Crystal; Space group; System; Theory; Remark; Result; lab value
AgIn2; I4/mmm; -; revPBE; -; "mean density of states in a window of roughly ±0.2 eV centred on EF 0.366 states/eV per atom; average Fermi velocity 12.26 10⁵ m/s"; -
NiCuAl6; P-6m2; 12 GPa; DFT-PBEsol; -; mean density of states in a window of roughly ±0.2 eV centred on EF 0.447 states/eV per atom; -
BaMnPbBi; Imm2; +1.2% uniaxial strain along [001]; DFT-PBEsol; -; "mean density of states in a window of roughly ±0.2 eV centred on EF 0.616 states/eV per atom; max. atomic spin moment ms 3.949 Bohr magnetons"; -
WTiGe2; Pmm2; -2.25% axial strain in the [001] direction; r2SCAN+rVV10; -; "mean density of states in a window of roughly ±0.2 eV centred on EF 0.395 states/eV per atom; average Fermi velocity 6.321 10⁵ m/s"; -
EuGa4; I4/mmm; -; DFT-PBE; doubtful; "mean density of states in a window of roughly ±0.2 eV centred on EF 0.395 states/eV per atom; spin polarization near EF 44.82 %"; -
L11 PtCo; R-3m; -; DFT-PBE; -; "mean density of states in a window of roughly ±0.2 eV centred on EF 1.082 states/eV per atom; average Fermi velocity 3.833 10⁵ m/s; spin polarization near EF -66.33 %; max. atomic spin moment ms 1.895 Bohr magnetons"; PtCo (P4/mmm): ordered moment 1.7 μB (powder, for Co, neutron diffraction)
Ti2VTa2C5; R-3m; -1.5% equibiaxial strain in (0001); DFT-PBE; -; "mean density of states in a window of roughly ±0.2 eV centred on EF 0.323 states/eV per atom; total energy per atom referenced to zero strain 8.972 meV atom⁻¹; average in-plane normal stress (+ tensile, − compressive) -9.390 GPa"; -
Mg4ReN4; P-43m; -; DFT-PBEsol; -; "mean density of states in a window of roughly ±0.2 eV centred on EF 0.540 states/eV per atom; spin polarization near EF 40.03 %; max. atomic spin moment ms 1.140 Bohr magnetons"; -
Cu2AuBi; F-43m; -; DFT-PBE; doubtful: the k-mesh, or the interpolation on it, may be too coarse; "mean density of states in a window of roughly ±0.2 eV centred on EF 0.470 states/eV per atom; average Fermi velocity 7.413 10⁵ m/s"; -
Li2Cl3; R-3c; -; AM05; -; mean density of states in a window of roughly ±0.2 eV centred on EF 1.111 states/eV per atom; -
PtNiGeSi; P4mm; +4.5% equibiaxial strain in (010); DFT-PBEsol; -; mean density of states in a window of roughly ±0.2 eV centred on EF 0.315 states/eV per atom; -
MoVS4; P-6m2; -; PBE+D3(BJ); -; "mean density of states in a window of roughly ±0.2 eV centred on EF 0.300 states/eV per atom; spin polarization near EF -38.24 %; max. atomic spin moment ms 0.683 Bohr magnetons"; -
Ni4GeSi3; R3; -1% biaxial strain in the (0001) plane; DFT-PBEsol; -; "mean density of states in a window of roughly ±0.2 eV centred on EF 0.343 states/eV per atom; total energy per atom referenced to zero strain 1.987 meV atom⁻¹; average in-plane normal stress (+ tensile, − compressive) -2.736 GPa"; -
TaSbS5; I4mm; -; revTPSS; -; mean density of states in a window of roughly ±0.2 eV centred on EF 0.420 states/eV per atom; -
NaLiNbS2; P3m1; -; LDA (VWN); -; mean density of states in a window of roughly ±0.2 eV centred on EF 0.437 states/eV per atom; -
Ta3CN2; Amm2; -2.4% biaxial strain in the (001) plane; DFT-PBEsol; -; "mean density of states in a window of roughly ±0.2 eV centred on EF 0.209 states/eV per atom; total energy per atom referenced to zero strain 27.65 meV atom⁻¹; average in-plane normal stress (+ tensile, − compressive) -16.35 GPa"; -
CuFeP; P-62m; -; DFT (LDA); -; "mean density of states in a window of roughly ±0.2 eV centred on EF 0.574 states/eV per atom; spin polarization near EF -5.11 %; max. atomic spin moment ms 1.837 Bohr magnetons"; -
CuZnAsBr; -; ultrathin sheet; DFT-PBEsol; -; mean density of states in a window of roughly ±0.2 eV centred on EF 0.240 states/eV per atom; -
TiMoN; Imma; -0.5% uniaxial strain along [010]; DFT-PBEsol; -; "mean density of states in a window of roughly ±0.2 eV centred on EF 0.609 states/eV per atom; total energy per atom referenced to zero strain 0.428 meV atom⁻¹; uniaxial stress σ (positive in tension) -2.124 GPa"; -
Ge2Sn; I4/mmm; -; DFT (r2SCAN); -; mean density of states in a window of roughly ±0.2 eV centred on EF 0.501 states/eV per atom; -
cobalt; I4/mmm; -; DFT-PBEsol; -; "mean density of states in a window of roughly ±0.2 eV centred on EF 1.324 states/eV per atom; average Fermi velocity 3.407 10⁵ m/s; spin polarization near EF -78.07 %; max. atomic spin moment ms 1.711 Bohr magnetons"; Co (P63/mmc): ordered moment 1.71 μB (powder, for Co)
Pb2Si3C2Ge3; Imm2; -; MS2; -; mean density of states in a window of roughly ±0.2 eV centred on EF 0.271 states/eV per atom; -
Zr2AgCuSi4; P-4m2; +1% uniaxial strain along [110], other dimensions held; DFT (LDA); -; "mean density of states in a window of roughly ±0.2 eV centred on EF 0.394 states/eV per atom; total energy per atom referenced to zero strain 1.457 meV atom⁻¹; uniaxial stress σ (positive in tension) 2.870 GPa"; -
MoReTe4; P-6m2; -; DFT-PBE; -; "mean density of states in a window of roughly ±0.2 eV centred on EF 0.543 states/eV per atom; spin polarization near EF 33.23 %; max. atomic spin moment ms 0.595 Bohr magnetons"; -